With GGA-PBE, we obtain for ZrTaCSi (space group R3m, #160) a volume of 15 Å3/atom.

Calculations on rhombohedral Sb (+1% uniaxial strain along [11-20]) with GGA-PBEsol yield a volume of 30 Å3/atom. Experimentally, unstrained Sb (R-3m) has a volume of 29.96 Å³/atom (4 K, diffraction).

Calculations on HgCd2SSe2 (space group Imm2, #44) with GGA-PBE yield a calculated density of 5.904 g/cm3, an avg. NN distance rNN of 2.614 angstrom, a unit-cell edge length a of 4.342 angstrom, a b of 13.02 angstrom, a c-axis length of 6.124 angstrom and a mean distance d_avg of the 4 nearest atoms from the Hg site of 2.663 angstrom.

With GGA-PBEsol, we obtain for Sr2HfTiO6 (space group Pmm2) (+1.2% biaxial strain in the (001) plane) a volume of 13 Å3/atom.

Calculations on Hg4SSe3 (space group Cm) with GGA-PBE yield a mean distance d_avg of the 4 nearest atoms from the Hg site of 2.688 angstrom.

With PET-OMat-S (machine-learned potential), we obtain for Ta2IrAl intermetallic (space group Pmmm, #47) (remark: without LO-TO splitting) a highest optical phonon frequency at Γ of 318 1/cm.

With GGA-PBE, we obtain for NiPdSi2 (space group Pmn21) a calculated Eg of 0.0 eV.

Calculations on Co2InAsO6 (space group R3, #146) with PBE+U yield a largest local magnetic moment (spin contribution) of 2.690 μ_B.

With GGA-PBE, we obtain for Nd2Fe3MnSi4 (space group P-4m2) a volume of 16 Å3/atom.

With RPBE, we obtain for Cu2CdSiSe4 (space group I-4, #82) (+1.2% biaxial strain in the (001) plane) an electron effective mass of 0.10 mₑ.

Calculations on a sheet of Hf4S3Te3Se2 (+1% biaxial strain in its plane) with GGA-PBE yield a work function φ of 4.9 eV.

With MACE-MPA-0 (machine-learned potential), we obtain for CsCl-type ZrRh a polycrystalline shear modulus in the Voigt-Reuss-Hill approximation of 30.92 GPa, a VRH Young's modulus of 87.15 GPa, a second-order elastic constant C11 of 190.8 GPa, a second-order elastic constant C12 of 144.8 GPa, a second-order elastic constant C44 of 37.71 GPa and a ν_VRH of 0.409.

Calculations on In8N7As (space group Cm) (+2% biaxial strain in the (100) plane, other dimensions held) with PET-MAD-S 1.6 (machine-learned potential) yield an E_strain of 11.07 meV/atom and a direction-averaged in-plane stress σip (positive for tension) of 5.018 GPa.

With GGA-PBE, we obtain for a sheet of ScSbSe2Te (remark: doubtful) an E_vac − E_VBM of 4.8 eV.

With Stillinger-Weber (force field), we obtain for Hg5S4Se (space group R3m, #160) (remark: without LO-TO splitting) a highest optical phonon frequency at Γ of 346 1/cm.

Calculations on PdPtSbNa (space group P3m1, #156) with GGA-PBE yield a volume of 21 Å3/atom.